Formula	Space group	Case	Theory	Remark	Result	measured
monoclinic NiV4	C2/m	-	MEAM (force field)	without LO-TO splitting	highest phonon wavenumber at q = 0 (without LO–TO splitting) 317 cm^-1	-
rhombohedral CaPd2Sb	R-3m	constrained to the SrPd2Sb lattice	PBEsol	-	intrinsic resistivity at 300 K 28 uOhm cm	-
hexagonal manganese ditelluride (MnTe2)	P6_3/mmc	-	HSE06	not the ground state	DOS near EF (about ±0.2 eV) 0.369 states/eV per atom; spin polarisation near the Fermi level 22.04 %; maximum site-projected spin moment 4.155 μ_B	MnTe2 (pyrite, Pa-3): ordered moment 5 μB (for Mn)
AgVF6	C2/m	+2% uniaxial strain along [010]	r2SCAN	-	theoretical smallest direct gap 1.210 eV	-
orthorhombic InLaSb2Te6	Imm2	-	HSE06	-	V/N 33 A^3/atom	-
hexagonal C2Mo4PSi	P-6m2	-	SCAN	-	DOS near EF (about ±0.2 eV) 0.610 states/eV per atom	-
tetragonal titanium monosilicide (TiSi)	P4/mmm	-	r2SCAN	-	calculated density 4.418 g/cm3; mean distance to the closest neighbouring atom 2.718 Å; a-axis length 2.733 Å; lattice parameter c 3.821 Å; average nearest-neighbor distance at the 12-coordinate Si site 2.723 Å	TiSi (yeite, FeB type, Pnma): density 4.24 g/cm³ (single crystal, calculated from EBSD cell and empirical formula)
tetragonal AlAs4Ga2In	P-42m	-	r2SCAN	-	formation enthalpy -0.5 eV/atom	-
rhombohedral barium bismuth oxide	-	-	WC	doubtful: the cell's symmetry or starting geometry may have kept it from a lower structure	theoretical band gap Eg 0.2 eV	-
rhombohedral Al2BGa2P5	R3m	-	DD-RSH-CAM+SOC	-	theoretical band gap Eg 1.7 eV	-
orthorhombic B4Co4MnNi3	Amm2	-	SevenNet-0 (machine-learned potential)	-	modulus of rigidity (Hill average) 85.48 GPa; E_VRH 227.8 GPa; frequency of the highest optical mode at Γ in the computed cell 549.1 cm^-1; E_mix (ref. CoNiB and CoMnB, both Fmmm) 13.26 meV/atom; Voigt-Reuss-Hill Poisson ratio ν_VRH 0.332; aggregate compressional wave velocity VP 6.531 km s⁻¹	-
monoclinic Br5Ca2CdI	Cm	-	r²SCAN+D4	-	theoretical band gap Eg 3.2 eV	-
monoclinic BBiCaS4	C2/m	-	PBEsol	-	V/N 22 A^3/atom	-
hexagonal CuGaLu	P6_3/mmc	-	r2SCAN	-	DOS near EF (about ±0.2 eV) 0.451 states/eV per atom	-
tetragonal Al6Cu2Pt3Rh	I4mm	-	r²SCAN+D3(BJ)	-	DOS near EF (about ±0.4 eV) 0.324 states/eV per atom	-
tetragonal C3Ge2Sn5	I-4m2	-	PBEsol	-	formation enthalpy 0.7 eV/atom	-
Sn2S2SeTe	P3m1	-	rVV10	-	lowest optical-branch frequency at the BZ center (negative for an imaginary mode) 23.84 cm^-1	-
cubic AlO6Pb2Ta	Fm-3m	ε_biax = -3% in the (001) plane	HSE06	-	calculated density 10.19 g/cm3; mean distance to the closest neighbouring atom 2.061 Å; d_min(O–first shell) 1.850 Å; maximum first-shell bond length around oxygen 2.033 Å; ε⊥ (normal to the (001) plane) 3.330 %	-
BaSr2Zn	P4/mmm	-	LDA	-	theoretical band gap Eg 0.0 eV	-
monoclinic Ba3Cl2IP3Sr3	Cm	-	PET-OMat-S (machine-learned potential)	-	lowest optical-branch frequency at the BZ center (negative for an imaginary mode) 50.94 cm^-1	-
tetragonal AgGa2Sc3	P4/mmm	-	GAM	-	theoretical band gap Eg 0.0 eV	-
A15 Cr3Pt	Pm-3n	-	PBEsol	-	DOS near EF (about ±0.2 eV) 1.480 states/eV per atom; modulus of rigidity (Hill average) 85.72 GPa; E_VRH 233.7 GPa; elastic modulus C11 473.6 GPa; elastic modulus C12 190.1 GPa; elastic modulus C44 60.45 GPa	-
orthorhombic AlAsGa4Sb4	Imm2	-	PET-OMat-S (machine-learned potential)	-	V/N 29 A^3/atom	-
orthorhombic aluminium orthophosphate (AlPO4)	Cmmm	constrained to the AlAsO4 lattice	r2SCAN	-	mean distance to the closest neighbouring atom 1.783 Å; average nearest-neighbor distance at the 6-coordinate P site 1.783 Å	-
monoclinic Al2GaInP2Sb2	P2	ε_biax = +2.4% in the (001) plane	PET-OMat-S (machine-learned potential)	without LO-TO splitting	highest phonon wavenumber at q = 0 (without LO–TO splitting) 353 cm^-1	-
MgCdZn2S4	I-42m	-	PET-MAD-S 1.6+D3(BJ) (machine-learned potential)	-	B0 69 GPa	-
orthorhombic B4Ca2Co4NO	Cmmm	under uniaxial strain of +1.2% in the [100] direction	r2SCAN	-	DOS near EF (about ±0.4 eV) 0.512 states/eV per atom; elastic strain energy 1.466 meV/atom; stress along the uniaxial loading direction (positive for tension) 3.664 GPa	-
trigonal Ge4SiSn7	P3m1	-	PBEsol	-	Debye temperature from elastic wave velocities 239.2 K	-
fluorite-type strontium dibromide	-	-	HSE06+D3	-	theoretical smallest direct gap 5.646 eV	-
tetragonal titanium digermanide (TiGe2)	I4/mmm	-	PBEsol	-	V/N 16 A^3/atom	TiGe2 (Fddd): volume 15.97 Å³/atom (diffraction)
ε-indium(II) selenide	P-6m2	ε_biax = +1.2% in the (0001) plane	r²SCAN+D3(BJ)	-	V/N 30 A^3/atom	-
trigonal AsClSe	P3m1	-	vdW-DF-C09	-	lowest optical-branch frequency at the BZ center (negative for an imaginary mode) 123.3 cm^-1	-